Task: estimate the r2SCAN result for Sn2CuCoZr2 (space group #115).
Answer: volume 19.4 Å³ per atom

Q: What does r2SCAN give for Mo3InS3 (space group #176)?
A: The volume is 20.8 Å³ per atom.

Q: What does r2SCAN give for Zn6BaK4P6 (space group #149)?
A: The volume is 25.3 Å³ per atom.

Task: estimate the r2SCAN result for SrPtSb (space group P-6m2).
Answer: volume 27.0 Å³ per atom

Q: What does r2SCAN give for Li3La3Bi4 (space group I-43d)?
A: The volume is 27.0 Å³ per atom.

Task: estimate the r2SCAN result for marcasite FeS2 (space group Pnnm).
Answer: volume 13.5 Å³ per atom
Experimentally, it has a volume of 13.61 Å³/atom (diffraction).

Task: estimate the r2SCAN+U+rVV10 result for CuTeBrCl4 (space group #5).
Answer: volume 25.9 Å³ per atom

Task: estimate the r2SCAN result for MnCrSi4 (space group #180).
Answer: volume 11.6 Å³ per atom